At the PET-MAD-S 1.6 (machine-learned potential) level, hexagonal BaO [#194] (started as wurtzite) shows a volume of 24 Å³ per atom.
According to r2SCAN+SOC, tetragonal HfZrRu2As2 [#115] has a volume of 19 Å³ per atom.
According to DFT (PBEsol), wurtzite ZnTe (at 2 GPa) has a volume of 27 Å³ per atom. As measured, ZnTe (P63mc) at ambient pressure has a volume of 27.59 Å³/atom (diffraction).
At the PET-MAD-S 1.6+D3(BJ) (machine-learned potential) level, rhombohedral CdAt2 [#166] (at 1.5 GPa) shows a volume of 35 Å³ per atom.